{"compound": "Fe2CuAl3", "space_group": "P4/mmm", "system": "+0.75% uniaxial strain along [110]", "method": "PBEsol", "lowest optical phonon frequency at Γ (imaginary shown as negative) [cm⁻¹]": 148.5}
{"compound": "In3Ga2P4Sb", "space_group": "R3m", "method": "PBEsol", "ΔH_f [eV per atom]": -0.17}
{"compound": "indium monosulfide (InS)", "space_group": "C2/m", "method": "r2SCAN+rVV10", "mean atomic volume [Å³ per atom]": 26.4, "observed": "InS (Pnnm): volume 23.29 Å³/atom (diffraction)"}
{"compound": "ZnSc2GeN4", "space_group": "I-4", "method": "r2SCAN", "remark": "without LO-TO splitting", "highest-frequency Γ mode without LO–TO splitting [cm⁻¹]": 700}
{"compound": "CoRuAg", "space_group": "I4mm", "method": "PET-OMat-S (machine-learned potential)", "bulk modulus [GPa]": 141}
{"compound": "BaLiCu2", "space_group": "R3m", "method": "SevenNet-l3i5 (machine-learned potential)", "lowest optical phonon frequency at Γ (imaginary shown as negative) [cm⁻¹]": 58.65}
{"compound": "half-Heusler ScPdSb", "system": "under biaxial strain of +0.5% in the (001) plane", "method": "PET-OMat-S (machine-learned potential)", "mean atomic volume [Å³ per atom]": 21.7}
{"compound": "W3MoS8", "space_group": "P-6m2", "method": "rVV10", "remark": "without LO-TO splitting", "highest-frequency Γ mode without LO–TO splitting [cm⁻¹]": 444}
{"compound": "Sc2CS", "space_group": "I-42d", "method": "r2SCAN", "ε(0)": 30.2}
{"compound": "B19 TiPt", "method": "r2SCAN+D3(BJ)-ATM+SOC", "D(E) averaged from about 0.2 eV below to about 0.2 eV above E_F [states/eV per atom]": 0.835, "average Fermi velocity [10⁵ m/s]": 3.545}
{"compound": "RbNaAuBi", "space_group": "Ama2", "method": "DD-r2SCANH", "theoretical bandgap [eV]": 1.34}
{"compound": "MgPd5Se", "space_group": "P4/mmm", "system": "at the lattice parameters of MgPd5Te", "method": "MS-B86bl", "theoretical bandgap [eV]": 0.00}
{"compound": "ordered Cd0.25Zn0.75S", "space_group": "Amm2", "system": "under biaxial strain of -1.6% in the (001) plane", "method": "B3LYP", "theoretical bandgap [eV]": 3.11, "observed": "Cd0.25Zn0.75S (alloy, P63mc): band gap 3.2 eV (film, optical absorption)"}
{"compound": "RuNi3Si8", "space_group": "Pm-3m", "method": "WC", "theoretical bandgap [eV]": 0.00}
{"compound": "Mo2AlSb3", "space_group": "P-4m2", "system": "on the lattice of Nb2AlSb3", "method": "optB86b-vdW+SOC", "D(E) averaged from about 0.2 eV below to about 0.2 eV above E_F [states/eV per atom]": 0.884}
{"compound": "PtNiGa", "space_group": "P6_3/mmc", "method": "MACE-MPA-0 (machine-learned potential)", "elastic stiffness c44 [GPa]": 36.20, "ν_VRH": 0.371, "longitudinal sound speed in the polycrystalline material [km s⁻¹]": 4.421, "transverse acoustic velocity v_T in polycrystalline form [km s⁻¹]": 2.003, "θ_D from the mean sound velocity [K]": 281.8}
{"compound": "ZrTi2Se6", "space_group": "R-3", "system": "under biaxial strain of +4.5% in the (0001) plane", "method": "r2SCAN+D3(BJ)", "lowest optical phonon frequency at Γ (imaginary shown as negative) [cm⁻¹]": 37.76}
{"compound": "SrCuPtGa2", "space_group": "I-4m2", "method": "r2SCAN", "mean atomic volume [Å³ per atom]": 19.6}
{"compound": "Zn3In2Se6", "space_group": "R3", "method": "PBEsol+D3", "mean atomic volume [Å³ per atom]": 24.0}
{"compound": "ordered In0.5Ga0.5BiS", "space_group": "Cm", "method": "r2SCAN+D3(BJ)", "mean atomic volume [Å³ per atom]": 28.6}
{"compound": "Ba5Ta4O15", "space_group": "P-3m1", "system": "uniaxially strained by -0.8% along [1-100]", "method": "HSE06", "unit cell dimension a [angstrom]": 5.759, "c-axis lattice parameter [angstrom]": 11.89, "density [g/cc]": 7.987, "average nearest-neighbor distance ⟨d_NN⟩ [angstrom]": 2.087, "shortest Ta–neighbor distance in the first coordination shell [angstrom]": 1.845, "distance from tantalum to the furthest atom in its first coordination sphere [angstrom]": 2.075, "observed": "unstrained Ba5Ta4O15 (Ba5Ta4O15 type, P-3m1): a = 5.79, c = 11.75 Å"}
{"compound": "CrRh4", "space_group": "I4/m", "system": "-1% uniaxial strain along [100]", "method": "PBEsol", "net magnetization [μ_B/atom]": 0.26}
{"compound": "NbPd3", "space_group": "P6_3/mmc", "method": "PBEsol+DMFT", "highest long-lived on-site d-electron moment in the paramagnetic (PM) phase [μB]": 0.171, "largest instantaneous d-shell magnetic moment [μB]": 1.774, "mass enhancement factor": 1.142}
{"compound": "wolframite-type NiMoO4", "space_group": "P2/c", "system": "+2.4% uniaxial strain along [100]", "method": "HSEsol", "remark": "not the ground state", "theoretical bandgap [eV]": 2.91, "observed": "unstrained NiMoO4 (P2/c): band gap 1.7 eV (polycrystal, 295 K, optical reflectance edge)"}
{"compound": "Al2C", "space_group": "P-3m1", "method": "r2SCAN+rVV10", "D(E) averaged from about 0.2 eV below to about 0.2 eV above E_F [states/eV per atom]": 0.137}
{"compound": "BaAg3Ga", "space_group": "I4mm", "method": "r2SCAN", "ΔH_f [eV per atom]": -0.24}
{"compound": "MgAsO3", "space_group": "R-3", "method": "r2SCAN", "electron band mass [m0]": 0.68}
{"compound": "Na2AgAsTe4", "space_group": "I-4", "method": "BEEF-vdW", "harmonic average of the effective mass of holes over crystal directions [m0]": 0.648}
{"compound": "Ba2Sc2O5", "space_group": "P4/mmm", "system": "P = 6 GPa", "method": "LDA", "lowest optical phonon frequency at Γ (imaginary shown as negative) [cm⁻¹]": 94.20}
{"compound": "Ta2Al", "space_group": "P6_3/mmc", "method": "LAK", "mean atomic volume [Å³ per atom]": 17.5}
{"compound": "Hf3S4Te2", "space_group": "P-3m1", "method": "rVV10", "bulk modulus [GPa]": 34}
{"compound": "Li2O", "space_group": "Pnma", "system": "+1% uniaxial strain along [010]", "method": "PBEsol", "total energy per atom referenced to zero strain [meV atom⁻¹]": 0.356, "uniaxial tensile stress (negative in compression) [GPa]": 1.488}